Computed values

At the PBE+U level, wurtzite ZnO (space group P63mc) (remark: without LO-TO splitting) shows a highest Γ-point phonon frequency of 517 cm-1. When it is measured, the highest zone-centre phonon is 552 cm⁻¹ (the silent B1 mode, at 10 K, by inelastic neutron scattering, on a single crystal).
At the HSE06@PBE level, t-hafnium dioxide (-3% biaxial strain in the (110) plane) shows a theoretical band-gap energy of 6.28 eV. Experiment gives unstrained HfO2 (phase not stated) a band gap of 5.55 eV.
At the DFT-PBE level, rhombohedral TiBiFe2O6 (space group R3) shows a magnetic moment per atom of 0.01 μB/atom.
According to DFT-PBEsol, ZB indium(III) phosphide has a lattice constant a of 5.879 Å, a density ρ of 4.766 g cm⁻³, a mean distance to the closest neighbouring atom of 2.546 Å, a shortest In nearest-neighbour distance of 2.546 Å and a maximum distance from In to its first-shell neighbors of 2.546 Å. In the lab, InP (F-43m) shows a = 5.87 Å (cubic, single crystal) and a density of 4.8 g/cm³ (zincblende).
At the GLLB-SC level, matlockite PbFCl shows a directionally averaged hole effective mass (harmonic mean) of 0.927 m₀.
According to DFT-PBE, tetragonal Sr2TiRuO6 (space group I4/m) has a formation energy of -2.48 eV atom⁻¹.
At the DFT-PBE level, NiBi4 (space group P4/nbm) shows a mean atomic volume of 27.6 Å^3/atom.
At the SevenNet-l3i5 (machine-learned potential) level, Co3PdSi4 (space group R3) (remark: without LO-TO splitting) shows a highest Γ-point phonon frequency of 383 cm-1.
According to DFT-PBEsol, monoclinic YScGa2O6 (space group P21/c) (-2% biaxial strain in the (001) plane) has a maximum distance from O to its first-shell neighbors of 2.230 Å and a lattice strain Δd/d_0 of the (001) planes of 2.676 %.
According to GFN1-xTB (tight binding), trigonal Mo2SSe3 (space group P3m1) (+2.4% uniaxial strain along [0001]) (remark: doubtful: it relaxed to a cell whose proportions differ from the given one's by over 8%) has a directionally averaged hole effective mass (harmonic mean) of 1.591 m₀, an E(ε) − E(0) of 2.265 meV/atom and a stress along the uniaxial loading direction (positive for tension) of 1.409 GPa.
According to rigid-ion Morse (force field), Ba2ZrSnO6 (space group P4/mmm) has a mean atomic volume of 14.4 Å^3/atom.
According to MEAM (force field), rock-salt TiN (space group Fm-3m) (+1% uniaxial strain along [001]) has a mean atomic volume of 9.6 Å^3/atom. As measured, unstrained TiN (Fm-3m) has a volume of 9.51 Å³/atom (diffraction).
According to DFT-PBEsol, chalcopyrite beryllium silicon nitride (-0.8% uniaxial strain along [001]) has a directionally averaged hole effective mass (harmonic mean) of 0.770 m₀, an E(ε) − E(0) of 0.520 meV/atom and a stress along the uniaxial loading direction (positive for tension) of -2.385 GPa.
According to DFT-PBEsol, rhombohedral CdHgSSe (space group R3m) (-1% uniaxial strain along [0001]) has a lowest zone-center optical phonon frequency (negative if imaginary) of 27.45 cm-1.
According to DFT (LDA), hexagonal indium(III) nitride (space group P63/mmc) has a compression modulus of 174 GPa. Experimentally, InN (wurtzite, P63mc) has a bulk modulus of 139 GPa (X-ray).
According to PBEsol+U, K2ZnZrO4 (space group F-43m) has a mean atomic volume of 20.7 Å^3/atom.
At the DFT (r2SCAN) level, trigonal ScAu2FeO4 (space group P-3m1) (remark: not the ground state; doubtful: it includes the strain energy of another functional's geometry) shows a formation energy of -1.74 eV atom⁻¹.
At the Tersoff (force field) level, low quartz (silicon dioxide) (+2% biaxial strain in the (0001) plane) shows an E(ε) − E(0) of 3.591 meV/atom and an average in-plane normal stress (+ tensile, − compressive) of 2.095 GPa.
At the DFT (LDA) level, monoclinic Ti2WPtSi4 (space group Pm) shows a near-Fermi-level density of states (DOS, window half-width ≈ 0.2 eV) of 0.442 states/eV per atom.
According to hybrid DFT (HSE06), trigonal Cu2GaAlO4 (space group P-3m1) (+2.4% biaxial strain in the (0001) plane) has a theoretical band-gap energy of 2.78 eV. Experiment gives unstrained CuAl0.5Ga0.5O2 (alloy, R-3m) a band gap of 2.84 eV (optical absorption).
According to PBE0@PBE, Sr2MgWO6 (space group I4/m) (-3.6% biaxial strain in the (001) plane) has a theoretical band-gap energy of 5.66 eV. Experiment gives unstrained Sr2MgWO6 (I4/m) an optical gap of 3.6 eV (at room temperature, from the onset of optical absorption).
At the DFT-PBEsol level, a two-dimensional structure of germanium phosphide shows a conduction band minimum below the vacuum level of 4.16 eV.
According to SCAN, orthorhombic Cu3Se2 (space group Cmm2) (-2.4% biaxial strain in the (001) plane) has a theoretical band-gap energy of 0.00 eV.
At the DFT-PBEsol level, orthorhombic NiCu (space group Pmmn) (+0.75% biaxial strain in the (001) plane) shows a lattice constant a of 2.499 Å, a b lattice parameter of 4.108 Å, a lattice constant c of 4.272 Å, a density ρ of 9.255 g cm⁻³, a mean distance to the closest neighbouring atom of 2.450 Å and a shortest Ni nearest-neighbour distance of 2.450 Å.
At the r2SCAN+rVV10 level, trigonal tellurium (at 1.5 GPa) shows a lowest zone-center optical phonon frequency (negative if imaginary) of 88.02 cm-1.
According to DFT (LDA), rhombohedral Pb3CdS4 (space group R-3m) (+1% biaxial strain in the (0001) plane) has a directionally averaged hole effective mass (harmonic mean) of 0.230 m₀, an E(ε) − E(0) of 1.417 meV/atom and an average in-plane normal stress (+ tensile, − compressive) of 0.970 GPa.
At the vdW-DF-C09 level, SrFeCO2 (space group P4/mmm) shows a formation energy of -1.12 eV atom⁻¹.
At the hybrid DFT (HSE06) level, a sheet of TiSn2Se6 (+3% uniaxial strain along a shortest lattice vector, other dimensions held) shows a conduction band minimum below the vacuum level of 5.58 eV.
At the rigid-ion Morse (force field) level, orthorhombic SnSiO4 (space group Cmmm) (-2% biaxial strain in the (001) plane) shows a mean atomic volume of 9.8 Å^3/atom.
According to DFT-PBEsol, trigonal BeZnSe2 (space group P3m1) (+3% shear strain between [1-100] and [0001]) has a mean distance to the closest neighbouring atom of 2.281 Å, a shortest Zn nearest-neighbour distance of 2.390 Å and a maximum distance from Zn to its first-shell neighbors of 2.427 Å.
At the DFT-PBE level, Fe2Co3Ni3 (space group P-4m2) shows a formation energy of -0.05 eV atom⁻¹.
At the DFT-PBEsol level, monoclinic In6N5P (space group Cm) shows a mean atomic volume of 16.9 Å^3/atom.